Simulation summary

Calculations on Ga4NPAs2 (I-4) ((001) plane strained biaxially by -1%) with DFT (PBEsol) yield a lattice constant a of 5.278 Å, a lattice parameter c of 10.57 Å, a calculated density of 5.345 g/cm³, a mean nearest-neighbor separation of 2.145 Å, a smallest first-neighbour distance of phosphorus of 2.334 Å and a largest P–ligand distance in the first coordination shell of 2.334 Å.
Calculations on InGaNAs (Pmm2) ((100) plane strained biaxially by -2%) with PET-OMat-S (machine-learned potential) yield a volume of 19 Å^3/atom.
With DFT (PBE), we obtain for LaVO3 (lanthanum vanadite) (Pnma) ((010)-layered antiferromagnetic order) a calculated density of 6.493 g/cm³ and a mean nearest-neighbor separation of 2.088 Å.
With GW (G₀W₀@LDA), we obtain for InAlPSb (Pmm2) (-3% uniaxial strain along [001], other dimensions held) a computed VBM–CBM gap of 0.7 eV.
Calculations on rock-salt thallium chloride (Fm-3m) with PET-MAD-S 1.6 (machine-learned potential) yield a volume of 33 Å^3/atom. In the lab, TlCl (Pm-3m) shows a volume of 29.68 Å³/atom (diffraction).
With DFT (PBEsol), we obtain for alpha-silicon nitride (uniaxially strained by +1.5% along [1-100], zero transverse strain) an electron effective mass of 0.70 m0. As measured, Si3N4 (amorphous) has an electron mass of 0.5 m_e (film, approximate value).
With vdW-DF-cx, we obtain for MgGeO2 (P4/nmm) a formation energy from the elements of -1.7 eV per atom.
Calculations on cubic barium stannate (uniaxially strained by +1.5% along [110], zero transverse strain) with rigid-ion Morse (force field) yield a strain energy per atom of 2.669 meV per atom and a stress along the uniaxial loading direction (positive for tension) of 3.996 GPa.
With DFT (PBE), we obtain for WSiC2 (Pm) (+0.5% strain applied along the [010] axis) a near-Fermi-level density of states (DOS, window half-width ≈ 0.4 eV) of 0.358 states/eV per atom, a strain energy per atom of 0.236 meV per atom and a stress along the uniaxial loading direction (positive for tension) of 1.375 GPa.
With DFT (PBE), we obtain for Sc3InN4 (R-3m) (+2.4% strain applied along the [1-100] axis) a lattice constant a of 3.288 Å, a lattice parameter c of 31.27 Å, a calculated density of 5.279 g/cm³, a mean nearest-neighbor separation of 2.264 Å, a smallest first-neighbour distance of nitrogen of 2.247 Å and a largest N–ligand distance in the first coordination shell of 2.378 Å.
With DFT (PBEsol), we obtain for Mn3Fe5 (Cmm2) (+6.75% shear strain between [100] and [001]) a near-Fermi-level density of states (DOS, window half-width ≈ 0.2 eV) of 1.209 states/eV per atom, a DOS spin polarization near E_F of 45.16 %, a maximum atom-resolved spin moment of 2.296 Bohr magnetons, a strain energy per atom of 22.86 meV per atom and a shear stress of 10.05 GPa.
With PET-OMat-S (machine-learned potential), we obtain for WMoN2 (Pnnm) (+1.6% biaxial strain in the (001) plane) a volume of 10 Å^3/atom.
Calculations on InB2N3 (P63/mcm) with r2SCAN+rVV10 yield an electron effective mass of 0.80 m0.
Calculations on KTaO3 (Pm-3m) (-1.5% uniaxial strain along [111]) with r2SCAN meta-GGA yield a lowest optical phonon frequency at Γ (imaginary shown as negative) of 30.95 cm⁻¹, a mean electronic dielectric constant ε_∞ of 4.903, a direction-averaged n(0) of 2.214 and a birefringence n_∥ − n_⊥ relative to the optic axis of -0.016. As measured, unstrained KTaO3 (Pm-3m) has an electronic permittivity of 4.3 (single crystal, infrared reflectivity). As measured, unstrained KTaO3 (cubic, Pm-3m) has a refractive index of 2.24 (single crystal, at 623 nm).
With PBE+D3(BJ), we obtain for 1T-hafnium disulfide (P-3m1) ([1-100]–[0001] shear strain: +2.25%) a lowest optical phonon frequency at Γ (imaginary shown as negative) of 150.9 cm⁻¹, a mean electronic dielectric constant ε_∞ of 9.038 and a direction-averaged n(0) of 3.006. As measured, unstrained HfS2 (CdI2 type, P-3m1) has an electronic permittivity of 5.3 (in the basal plane, 298 K, infrared reflectance). As measured, unstrained HfS2 (P-3m1) has a refractive index of 2.49.
With DFT (PBEsol), we obtain for WMoRu2Co4 (Amm2) ((001) plane strained biaxially by +1%) a near-Fermi-level density of states (DOS, window half-width ≈ 0.2 eV) of 0.827 states/eV per atom, a strain energy per atom of 4.482 meV per atom and an average in-plane stress (tensile positive) of 6.012 GPa.